| Compound | Space group | System | Method | Magnetization M [Bohr magnetons per atom] | experimental value |
|---|---|---|---|---|---|
| Co1 Fe2 Pd1 | P4/mmm, no. 123 | -3% equibiaxial strain in (001) | vdW-DF-cx | 1.9 | - |
| sodium ferrite | C2/m, no. 12 | -2% equibiaxial strain in (001) | PBE+U | 0.0 | unstrained NaFeO2 (R-3m): saturation moment per atom 1.25 μB (in a saturating field, pulsed-field magnetization to 25 T) |
| magnesium chromite | I41/amd, no. 141 | +1% equibiaxial strain in (001) | mBJ | 0.0 | - |
| F4 Tl1 V1 | C2/c, no. 15 | - | PBE+U | 0.3 | - |
| La1 Na1 O6 Ru2 | P4/mmm, no. 123 | - | optB88-vdW | 0.1 | - |
| Cu1 Mo1 P2 S6 | C2, no. 5 | - | rev-vdW-DF2 | 0.3 | - |
| Fe1 Mn1 Te2 | P-3m1, no. 164 | +1% biaxial (0001) strain at constant perpendicular cell length | DFT-PBEsol | 1.2 | - |
| Al1 Te8 V4 | F-43m, no. 216 | - | DFT-r2SCAN | 0.5 | - |
| MnFeCoNi | Pmm2 | -1.6% biaxial strain in the (001) plane | DFT-PBEsol | 0.9 | unstrained MnFeCoNi (fcc, Fm-3m): saturation moment per atom 0.19 μB (as-cast, not at 0 K) |
| nickel bromide | - | freestanding sheet | DFT-HSE06 | 0.7 | - |
| Ba1 Mn2 O6 Sr1 | P4/mmm, no. 123 | cell parameters taken from BaSrTa2O6 | DFT-PBEsol | 0.6 | - |
| Fe5 Na1 O8 | R-3m, no. 166 | - | PBE+U | 0.4 | - |
| Mn1 Se3 Sn1 | R3, no. 146 | uniaxial strain ε = -1% along [0001] | DFT-HSE06 | 0.8 | - |
| calcite-type nickel carbonate | - | uniaxial strain ε = +2% along [11-20] | LDA+U | 0.0 | - |
| CoAgAl2 | P4/mmm | -3% biaxial strain in the (001) plane, other dimensions held | DFT-r2SCAN | 0.1 | - |
| C2 Ga1 In1 Mn6 | Fm-3m, no. 225 | magnetic ordering: ferromagnetic | DFT-PBEsol | 0.8 | - |